First-principles data

Q: What does SevenNet-l3i5 (machine-learned potential) give for LaLuAl2O6 (R3)?
A: The bulk modulus B_0 is 164 GPa.

Q: What does r²SCAN+D4 give for a 2D slab of SbBr3 (antimony tribromide) (R-3) (1L)?
A: The VBM depth below vacuum is 7.14 eV.

Experimentally, In0.75Ga0.25P (P63mc) has a band gap of 1.6 eV (nanostructure, 10 K, photoluminescence assigned to band-to-band emission).
Q: What does LDA give for Sn substituting for Ga in In3GaP4 (Amm2) (under -0.75% of biaxial strain in the (001) plane, 1 in 4)?
A: The calculated largest spacing between adjacent energy levels near the Fermi level is 0.208 eV and the calculated energy of the lowest unoccupied state relative to the highest occupied state is 0.000 eV.

Q: What does PET-OMat-S (machine-learned potential) give for Nb2AsP (Cm)?
A: The min. optical phonon freq. at Γ (imag. as negative) is 135.6 cm^-1.